With r2SCAN meta-GGA, we obtain for the (100) surface of Na2AgAuO2 in Fmmm a surface energy γ of 0.36 J m-2.
Calculations on Mo3Pd25In4 in #225 (compare: mixture) with DFT-LDA yield a calculated LDA band gap of 0.00 eV.
Calculations on Y2Bi4O8Te in #123 with r2SCAN+rVV10 yield a magnetization M of 0.00 Bohr magnetons per atom.
Calculations on a Zr19N20(1 2 0) slab in #87 with r2SCAN meta-GGA yield a work function Φ of 2.18 eV.
With r2SCAN+rVV10, we obtain for a neutral vacancy on the antimony sublattice in Sb8O9 in #160 (Sb-rich limit) a formation energy of 1.32 eV.
With r2SCAN meta-GGA, we obtain for the (210) surface of CdSb2O4 in P42/mbc a surface energy γ of 0.41 J m-2.
Calculations on a Na3LaMo4O12(1 0 0) slab in #204 with r2SCAN meta-GGA yield a surface energy γ of 1.20 J m-2.
Calculations on Ni8O7 in #166 with r2SCAN meta-GGA yield an average volume per atom of 9.3 Å³/atom.
Calculations on Na3AuGe5 in #189 with r2SCAN+rVV10 yield a formation energy per atom of -0.07 eV atom⁻¹.
With r2SCAN meta-GGA, we obtain for CuS in #166 an average volume per atom of 17.5 Å³/atom. Experiment gives CuS (P63/mmc) a volume of 16.82 Å³/atom (55 K, diffraction).
Calculations on Sr6Gd12Al12O41 in #8 with r2SCAN meta-GGA (remark: the magnetic order is undecided) yield a magnetization M of 0.00 Bohr magnetons per atom.
Calculations on ordered Mg0.2Hg0.4Cd0.4Te in #119 with r2SCAN+rVV10 yield a formation energy per atom of -0.47 eV atom⁻¹.